crystal; space group; system; theory; remark; volume [Å³/atom]; lab value
La2Ag4PbGa; R-3m; -; DFT (LDA); -; 21.5; -
Hf₃Cu; #221; -; DFT-r2SCAN; doubtful; 19.2; -
GaB5As6; Pmm2; -2% uniaxial strain along [001]; DFT (LDA); -; 14.4; -
Ga₃SbAs₂; #44; -; DFT-PBEsol; -; 24.5; -
ordered Ga₀.₅Al₀.₅Sb; #115; -; MS2; -; 28.9; -
antifluorite Rb2Se; Fm-3m; -; PET-MAD-S 1.6 (machine-learned potential); -; 43.2; volume 42.97 Å³/atom (diffraction)
SnSiO4; C2; +1.2% biaxial strain in the (010) plane; MACE-MPA-0+D3(BJ) (machine-learned potential); -; 18.2; -
BeNiO2; P3m1; -; AM05; -; 8.4; -
ordered CdSe₀.₅Te₀.₅; #160; -; PET-MAD-S 1.6+D3(BJ) (machine-learned potential); -; 31.4; -
Fe₂CoNi₂; #166; (0001)-plane biaxial strain: +1.5%; MACE-MPA-0 (machine-learned potential); -; 11.7; -
Sc2AlN3; Immm; -; DFT-PBEsol; -; 10.3; -
LaYAl₂O₆; #123; -; SevenNet-l3i5 (machine-learned potential); -; 10.7; -